Computed values

Calculations on NaIrS2 in R-3m with LMBJ yield a computed minimum direct energy gap of 1.970 eV.
With HSE06, we obtain for orthorhombic ScSi2 in Cmcm a mean density of states in a window of roughly ±0.2 eV centred on E_F of 0.302 states/eV per atom.
With AM05, we obtain for monoclinic ordered Al1.5Ga0.5O3 in Pc a computed band gap of 4.52 eV. In experiments on Al1.5Ga0.5O3 (alloy, R-3c), the band gap is 7.88 eV (film, XPS energy-loss onset).
With HSE06, we obtain for rhombohedral RuLiP2O6 in R3 (remark: doubtful: it relaxed to a cell whose proportions differ from the given one's by over 8%) a net spin moment of 0.10 μB per atom.